Calculated properties

## VSrN$_2$ in P2$_1$/c, #14, (010)-oriented surface, 3.7 Å film
MS2 results
work function: 1.54 eV

## Au2PTe3I2 in Pm
GGA-PBEsol results
formation energy: -0.11 eV per atom

## alpha-quartz SiO$_2$, (0001)-oriented surface, 7.3 Å film
GGA-PBEsol results
ionization potential: 8.50 eV
experiment: SiO2 (amorphous): ionisation energy 9.4 eV

## rock-salt TiN in Fm$\bar{3}$m, #225
GGA-PBEsol results
volume: 9.3 Å³ per atom
experiment: volume 9.51 Å³/atom (diffraction)

## GaRbO$_2$ in I4$_1$/amd, #141
GGA-PBE results
computed band gap: 2.65 eV

## InScY$_2$N$_4$ in C2/m, #12, (010)-oriented surface, 6.7 Å film
GGA-PBE results
electron affinity: 2.44 eV

## orthorhombic NiYO$_3$, neutral O vacancy (5-fold site), 40-atom cell
GGA-PBE results
remark: doubtful
net spin moment of the cell: 8 μB

## VNbO$_5$ in Cm, #8, substitutional Ta on the Nb site, 1 in 4
GGA-PBEsol results
substitution energy: -0.56 eV

## Zr3Al in P63/mmc, (0001) surface, 7.5 Å film
rSCAN results
remark: doubtful: it includes the strain energy of another functional's geometry
surface energy: 1.80 J/m²

## 1T-TiSe2 in P-3m1, sheet, 1 layer
r2SCAN+D3(BJ) results
cleavage energy: 0.42 J/m²

## Ti$_2$CN in R$\bar{3}$m, #166, (11$\bar{2}$0)-oriented surface, 4.5 Å film
GGA-PBEsol results
density of states within about 0.2 eV of the Fermi level: 0.416 states/eV per atom

## PbMgO$_3$ in R3c, #161
GGA-PBEsol results
lattice constant a: 5.407 Å
lattice constant c: 14.36 Å

## TiSiO$_4$ in Cmmm, #65, (010)-oriented surface, 12.5 Å film
PBE+U results
remark: doubtful: it includes the strain energy of another functional's geometry
surface energy: 1.07 J/m²

## Bi$_2$MnTe$_4$ in R$\bar{3}$m, #166, atomically thin sheet, 2 layers
r2SCAN+D3(BJ) results
computed band gap: 0.98 eV
experiment: Bi2MnTe4 (R-3m): band gap 0.06 eV (film, 2 layers, 7 eV laser ARPES)

## rock-salt InN, (001)-oriented surface, 14.0 Å film
r²SCAN results
density of states within about 0.2 eV of the Fermi level: 0.110 states/eV per atom

## Ru5Pt in Pmmn
GGA-PBEsol results
density of states within about 0.4 eV of the Fermi level: 0.925 states/eV per atom

## In2S3 in R-3m, sheet, 3 layers
PET-OMat-S+D3(BJ) (machine-learned potential) results
cleavage energy: 0.35 J/m²

## CsHF2, (100) film, about 9 Å thick (on the ordered crystal's own axes), with Br for the outermost F
revPBE results
electron affinity: 1.88 eV

## Ti$_2$ZrHfSi$_8$ in Cm, #8
SevenNet-0 (machine-learned potential) results
volume: 15.6 Å³ per atom

## Ga$_2$PAs in R3m, #160, neutral P vacancy (site 1 of 2), 32-atom cell, from the pure elements
DFT-LDA results
formation energy: 3.16 eV

## MgCd4SSe4 in Imm2, (100) surface, 8.5 Å film
PET-OMAD-S (machine-learned potential) results
surface energy: 0.38 J/m²

## BN in P$\bar{6}$m2, #187, atomically thin sheet, 4 layers
DFT-LDA results
remark: doubtful
electron affinity: 1.99 eV
experiment: BN (cubic, F-43m): electron affinity -0.3 eV

## Co$_2$C in Pnnm, #58, (100)-oriented surface, 4.3 Å film
WC results
density of states within about 0.2 eV of the Fermi level: 1.230 states/eV per atom
spin polarisation near the Fermi level: -58.40 %
largest spin moment on one atom: 1.004 μB

## ZnMgO$_2$ in R$\bar{3}$m, #166, neutral Li interstitial, 28-atom cell, from the pure elements
GGA-PBE results
remark: doubtful: it includes the strain energy of another functional's geometry
formation energy: 3.14 eV

## CaCsBr$_3$ in P6$_3$/mmc, #194, neutral Br vacancy, 30-atom cell
SCAN results
computed widest gap near the Fermi level: 3.627 eV
computed gap between filled and empty levels: 0.911 eV

## Hf2CSn MAX phase in P63/mmc, N substituting for C, 1 in 8
r²SCAN results
lattice constant a: 3.309 Å
lattice constant c: 14.46 Å
mean distance from the doped site to its 6 nearest neighbours: 2.270 Å
change in volume per atom: -0.758 %

## YbBiSb in Amm2, (100) surface, 11.4 Å film
MACE-MPA-0 (machine-learned potential) results
surface energy: 0.58 J/m²

## Li$_4$SSe in R$\bar{3}$m, #166, (11$\bar{2}$0)-oriented surface, 6.2 Å film
PBE+D4 results
electron affinity: 2.39 eV

## Pd$_2$Pt$_2$GeSi$_3$ in Pm, #6, substitutional Ga on the Si site (site 2 of 3), 16.7% Ga
r²SCAN results
lattice constant a: 5.648 Å
lattice constant b: 3.554 Å
lattice constant c: 6.118 Å
mean distance from the doped site to its 8 nearest neighbours: 2.667 Å
change in volume per atom: 0.439 %

## TaVC$_2$ in P4/mmm, #123
GGA-PBE results
formation energy: -0.53 eV per atom

## InAlN2 in P3m1, neutral Al interstitial, 36-atom cell, from the pure elements
GGA-PBEsol results
formation energy: 3.92 eV

## L10 PtNi in P4/mmm, #123, (110)-oriented surface, 9.6 Å film
SevenNet-l3i5 (machine-learned potential) results
surface energy: 1.96 J/m²